Computed values

rutile (TiO2) by PET-MAD-S 1.6 (machine-learned potential) (remark: without LO-TO splitting) -> highest zone-center phonon 781 cm⁻¹; vs experiment: highest zone-centre phonon 826 cm⁻¹ (rutile, B2g, highest Raman-active mode)
hexagonal LiO, +0.75% isotropic strain within the (0001) plane by GGA-PBEsol (remark: without LO-TO splitting) -> highest zone-center phonon 829 cm⁻¹; vs experiment: unstrained LiO (P63/mmc): highest zone-centre phonon 790 cm⁻¹ (powder, Raman)
tetragonal PtNiGe (I-4m2) by PET-OMat-S (machine-learned potential) (remark: without LO-TO splitting) -> highest zone-center phonon 242 cm⁻¹
MnFe2Ni (P4mm) by PET-OMat-S (machine-learned potential) (remark: without LO-TO splitting) -> highest zone-center phonon 267 cm⁻¹
rock-salt TiC (Fm-3m) by GGA-PBE (remark: without LO-TO splitting) -> highest zone-center phonon 513 cm⁻¹
orthorhombic Pb3SnZr2O9 (Cmmm) by MACE-MPA-0 (machine-learned potential) (remark: without LO-TO splitting) -> highest zone-center phonon 758 cm⁻¹
WSe3 (Pm-3m) by r²SCAN (remark: without LO-TO splitting) -> highest zone-center phonon 230 cm⁻¹
tetragonal Hf2Li (I4/mmm) by LDA (remark: without LO-TO splitting) -> highest zone-center phonon 382 cm⁻¹
orthorhombic VWO5 (Pmn21) by MACE-MPA-0 (machine-learned potential) (remark: without LO-TO splitting) -> highest zone-center phonon 821 cm⁻¹
tetragonal Ir2Cu (I4/mmm) by GGA-PBE (remark: without LO-TO splitting) -> highest zone-center phonon 218 cm⁻¹
AsSbI6, 2D slab by r²SCAN (remark: without LO-TO splitting) -> highest zone-center phonon 194 cm⁻¹
Ca3CTe (Pm-3m) by PET-OMat-S (machine-learned potential) (remark: without LO-TO splitting) -> highest zone-center phonon 349 cm⁻¹
WC-type MoP, +2% (10-10) biaxial strain, out-of-plane dimension fixed by r²SCAN (remark: without LO-TO splitting) -> highest zone-center phonon 384 cm⁻¹; vs experiment: unstrained MoP (P-6m2): highest zone-centre phonon 409 cm⁻¹ (single crystal, Raman at room temperature)
rock-salt GaP by optB88-vdW (remark: without LO-TO splitting) -> highest zone-center phonon 140 cm⁻¹; vs experiment: GaP (zinc blende, F-43m): highest zone-centre phonon 367.3 cm⁻¹ (300 K, Raman scattering)
zinc-blende GaAs (F-43m) by RPBE+D4 (remark: without LO-TO splitting) -> highest zone-center phonon 273 cm⁻¹; vs experiment: highest zone-centre phonon 268.2 cm⁻¹ (far-infrared ellipsometry)
tetragonal ScIn2AlN4 (P-42m), fixed ScGa2AlN4 cell by GGA-PBE (remark: without LO-TO splitting) -> highest zone-center phonon 758 cm⁻¹
zinc-blende BN, +3% uniaxial deformation along [111], cell otherwise fixed by PBE+D4 (remark: without LO-TO splitting) -> highest zone-center phonon 1039 cm⁻¹; vs experiment: unstrained BN (zinc blende (cubic), F-43m): highest zone-centre phonon 1056 cm⁻¹ (Raman scattering)
trigonal MgCdPI (P3m1), +1% (0001) biaxial strain, out-of-plane dimension fixed by PBEsol+D3(BJ) (remark: without LO-TO splitting) -> highest zone-center phonon 403 cm⁻¹
ScSbTe3 (Immm) by SevenNet-l3i5 (machine-learned potential) (remark: without LO-TO splitting) -> highest zone-center phonon 194 cm⁻¹
orthorhombic SnGe2SiO8 (Pmmm) by GGA-PBE (remark: without LO-TO splitting) -> highest zone-center phonon 843 cm⁻¹
tetragonal InGaAl2Sb4 (P-4m2) by PET-MAD-S 1.6 (machine-learned potential) (remark: without LO-TO splitting) -> highest zone-center phonon 322 cm⁻¹
BaSnS2 (P21/c), +1% uniaxial strain along [010] by GGA-PBEsol (remark: without LO-TO splitting) -> highest zone-center phonon 275 cm⁻¹
wurtzite MgSe (P63mc) by GGA-PBE (remark: without LO-TO splitting) -> highest zone-center phonon 283 cm⁻¹
rhombohedral CaHgC2O6 (R-3) by SevenNet-0 (machine-learned potential) (remark: without LO-TO splitting) -> highest zone-center phonon 1362 cm⁻¹
trigonal Sn3SeTe2 (P-3m1), fixed Pb3SeTe2 cell by GGA-PBEsol (remark: without LO-TO splitting) -> highest zone-center phonon 128 cm⁻¹
trigonal ordered In0.5Ga0.5N (P3m1), +2% (0001) biaxial strain, out-of-plane dimension fixed by GFN1-xTB (tight binding) (remark: without LO-TO splitting) -> highest zone-center phonon 444 cm⁻¹
trigonal ordered Hg0.5Zn0.5S (P3m1) by GGA-PBEsol (remark: without LO-TO splitting) -> highest zone-center phonon 325 cm⁻¹
B2 AuZn, -3.6% isotropic strain within the (001) plane by SevenNet-0 (machine-learned potential) (remark: without LO-TO splitting) -> highest zone-center phonon 121 cm⁻¹
cubic LiH (Fm-3m), uniaxial [110] strain of -1.5% by PBE+D3(BJ) (remark: without LO-TO splitting) -> highest zone-center phonon 714 cm⁻¹; vs experiment: unstrained LiH (Fm-3m): highest zone-centre phonon 592 cm⁻¹ (zone-centre TO phonon)
1T-HfSe2 (P-3m1), strained +4.5% in shear between [11-20] and [0001] by PBE+D3(BJ) (remark: without LO-TO splitting) -> highest zone-center phonon 219 cm⁻¹
orthorhombic WTiC (Pna21) by PET-OMat-S (machine-learned potential) (remark: without LO-TO splitting) -> highest zone-center phonon 716 cm⁻¹
hexagonal-diamond Ge (P63/mmc), +3.6% isotropic strain within the (10-10) plane by PET-OMat-S (machine-learned potential) (remark: without LO-TO splitting) -> highest zone-center phonon 265 cm⁻¹; vs experiment: unstrained Ge (4-layer polytype, P63/mmc): highest zone-centre phonon 299 cm⁻¹ (powder, Raman)